First-principles data

compound & space group & system & experimental value & theory & remark & result \\
\hline
gamma-Cu$_{5}$Zn$_{8}$ & - & -1% (001) biaxial strain & - & PBE & - & mass density 8.063 g/cm^3; average distance from each atom to its closest neighbor 2.535 Å; minimum distance from Cu to its nearest neighbors 2.518 Å; d$_{max}$ from Cu to its first coordination shell 2.851 Å; (001) out-of-plane strain 0.804 % \\
WMo$_{3}$S$_{8}$ & Cm & uniaxially strained by +0.5% along [001] & - & GFN1-xTB (tight binding) & doubtful: it relaxed to a cell whose proportions differ from the given one's by over 8% & computed band gap 1.00 eV \\
LiTlSnSb$_{2}$ & P$\bar{4}$m2 & - & - & PBE & - & formation energy -0.08 eV/atom \\
CuCoPtNi & Pmmm & - & - & PBEsol & - & mass density 13.01 g/cm^3; average distance from each atom to its closest neighbor 2.562 Å; unit-cell parameter a 3.589 Å; b lattice parameter 3.656 Å; cell length c 3.661 Å; mean bond length between the Cu site and its 12 nearest neighbours 2.571 Å \\
HfSi2O6 & C222 & -0.8% biaxial strain in the (100) plane & - & PBE & - & cell volume per atom 17.4 Å³ per atom \\
SnSi$_{5}$ & P3m1 & fixed GeSi$_{5}$ cell & - & GFN1-xTB (tight binding) & - & B$_{0}$ 100 GPa \\
L10 CoPt & P4/mmm & AFM, alternating (001) planes & CoPt (P4/mmm): a = 2.691, c = 3.684 Å (diffraction); CoPt (phase not stated): density = 15.7 g/cm³ (X-ray density) & PBEsol & - & unit-cell parameter a 2.679 Å; cell length c 3.606 Å; mass density 16.30 g/cm^3; average distance from each atom to its closest neighbor 2.615 Å \\
Na$_{3}$Y$_{3}$Se$_{5}$S & Cm & at 1 gigapascals & - & r²SCAN & - & d$_{max}$ from Na to its first coordination shell 3.038 Å; change in cell volume -2.231 % \\